DFT results

Zr4Hf3N7 (space group C2/m) (+3% biaxial strain in the (100) plane) was studied in PBE, where its average volume per atom equals 12.4 Å3/atom.
ZrTi3Se8 (space group C222) was studied in SCAN, where its D(E) averaged from about 0.4 eV below to about 0.4 eV above E_F equals 0.279 states/eV per atom.
ordered Ge0.3Si0.7 (space group Cm) (+2% biaxial strain in the (100) plane) was studied in PBE, where its m_e* equals 0.28 m_e.
Within LDA, FeNi4CuS8 (space group F-43m) (on the lattice of CuCr4FeS8) is found to have a net magnetic moment μ of 0.08 Bohr magnetons per atom.
In2CS (space group R3m) (+1% biaxial strain in the (0001) plane) was studied in PBEsol, where its lattice strain perpendicular to the (0001) planes equals -0.534 %.
Within HSE03, ScH2F (space group P4/mmm) is found to have a calculated energy band gap of 3.43 eV.
Within LDA, CsCl-type cesium iodide (space group Pm-3m) (remark: without LO-TO splitting) is found to have a highest Γ-point phonon frequency of 68 1/cm. In the lab, it shows a highest zone-centre phonon of 63.7 cm⁻¹ (give or take 1.7).
Ti4C3 (space group R3m) was studied in MACE-MPA-0 (machine-learned potential), where its average volume per atom equals 11.7 Å3/atom.
strontium hydride fluoride (space group F-43m) was studied in HSE06@PBE, where its calculated smallest valence-to-conduction band gap at the same k-point equals 5.977 eV.
Within HSE06@PBE, scheelite-type strontium molybdate (+3% uniaxial strain along [001], other dimensions held) is found to have a calculated smallest valence-to-conduction band gap at the same k-point of 5.547 eV.
InCuO (space group Pma2) was studied in HSEsol (remark: doubtful: the step to a band edge, which was taken from another method's bands, may not hold here), where its calculated energy band gap equals 0.00 eV.
ordered Hf0.25Ti0.75Si (space group Pm) (+3% uniaxial strain along [010]) was studied in PET-OMat-S (machine-learned potential), where its average volume per atom equals 15.7 Å3/atom.
Within GFN1-xTB (tight binding), platinum is found to have an elastic stiffness constant C11 of 195.8 GPa, an elastic stiffness constant C12 of 192.3 GPa and an elastic stiffness constant C44 of -24.95 GPa. When it is measured, the C11 is 346.7 GPa (single crystal, 300 K), the C12 is 254 GPa (extrapolated to 0 K) and the C44 is 76.5 GPa (fcc).
Within PBE+U, Fe3BiO6 (space group Cmcm) is found to have a largest local magnetic moment (spin contribution) of 4.180 Bohr magnetons.
A two-dimensional crystal of indium(I) iodide was studied in LDA (remark: doubtful: it includes the strain energy of another functional's geometry), where its ΔH_f equals -0.51 eV per atom.
CrBaSb2 (space group I4/mmm) was studied in PBEsol (remark: not the ground state), where its calculated energy band gap equals 0.00 eV.
WMoO5 (space group Amm2) (+3.6% biaxial strain in the (001) plane, other dimensions held) was studied in r2SCAN, where its D(E) averaged from about 0.2 eV below to about 0.2 eV above E_F equals 0.382 states/eV per atom, its strain energy E_s equals 57.93 meV per atom and its mean in-plane stress (negative in compression) equals 18.16 GPa.
Within PBE, InSc4YN6 (space group Cm) (+3.6% shear strain between [010] and [001]) is found to have a calculated smallest valence-to-conduction band gap at the same k-point of 0.946 eV.
TiMoN2 (space group P-6m2) (-3% biaxial strain in the (10-10) plane) was studied in PBE, where its calculated energy band gap equals 0.00 eV.
Within LDA, Mo2TiWTe8 (space group Cm) (+1.5% biaxial strain in the (100) plane, other dimensions held) is found to have a D(E) averaged from about 0.4 eV below to about 0.4 eV above E_F of 0.424 states/eV per atom.
NiCoLuO4 (space group R3m) was studied in PBE, where its average volume per atom equals 11.6 Å3/atom.
Within MACE-MPA-0 (machine-learned potential), ordered Pd2Ge0.5Sn0.5 (space group P-6m2) is found to have an average volume per atom of 16.4 Å3/atom.
Within GW (G0W0 from PBEsol), BAlN2 (space group P-4m2) (-1.5% biaxial strain in the (001) plane) is found to have a calculated smallest valence-to-conduction band gap at the same k-point of 4.645 eV.
NaCl-type tin arsenide was studied in LDA, where its D(E) averaged from about 0.2 eV below to about 0.2 eV above E_F equals 0.309 states/eV per atom and its mean Fermi speed equals 15.21 10⁵ m/s.